Computed values

Ta5NbAs3P3 (P3m1), neutral O interstitial, 36-atom cell by HLE17 → electronic density of states near the Fermi level (within about 0.4 eV) 0.255 states/eV per atom
Ca2Nb2O7 (Fd-3m), Mo substituting for Nb, 1 in 8 by r2SCAN+D3(BJ)-ATM → net spin magnetization integrated over the cell 1 μ_B, maximum atom-resolved spin moment 0.579 μ_B
cobalt phosphoselenide (Pbca) by r2SCAN → lattice constant a 5.576 Å, unit-cell parameter b 5.660 Å, c-axis length 11.19 Å, theoretical density 6.352 g/cm³, avg. NN distance rNN 2.248 Å, min. internuclear distance 2.209 Å [observed: a = 5.548, b = 5.659, c = 11.185 Å (cell quoted from ICSD 624624, on the paper's own axes), density = 6.39 g/cm³ (pararammelsbergite type, 298 K, X-ray density)]
InSb2AlAs4 (I-4) by PBEsol → average volume per atom 29.3 A^3/atom
(100)-oriented AgCuMg₄ surface (I422), film thickness 6.5 Å by HISS (remark: doubtful) → electronic density of states near the Fermi level (within about 0.2 eV) 0.332 states/eV per atom
(100)-oriented Ga₂YZn₂ surface (I4/mmm), film thickness 10.1 Å by vdW-DF3-opt2 → calculated band gap 0.00 eV
Hf₂In₃Ti₄ (C2/m) by MS-B86bl (remark: doubtful: it includes the strain energy of another functional's geometry) → ΔEf -0.18 eV per atom
(100)-oriented CoNi₂Pd surface (I4̄m2), film thickness 5.4 Å by HISS (remark: doubtful: the cells may be in different spin or electronic states, so their differences needn't come from the stated change) → magnetic moment per atom 1.01 μB/atom
Ge₃Si₅W₄ (Amm2), As-for-Si substitution (As_Si) (next to 3 Ge, 2 Si and 5 W), 1 in every 15 substituted by rev-vdW-DF2 → electronic density of states near the Fermi level (within about 0.4 eV) 0.195 states/eV per atom
(110)-oriented GeNi₅ surface (Cmme), film thickness 4.0 Å by AM05 (remark: doubtful: it includes the strain energy of another functional's geometry) → surface formation energy 2.28 J/m^2
S₃SeSn₂, Bi-for-Se substitution (Bi_Se) in a sheet, 1 in every 6 substituted by HSE06 (remark: doubtful: it includes the strain energy of another functional's geometry) → substitution energy E_sub 2.22 eV
Zr4Nb4Bi3Sb (Amm2) by PET-OMat-S (machine-learned potential) → highest Γ-point phonon frequency of the simulation cell 232.6 cm-1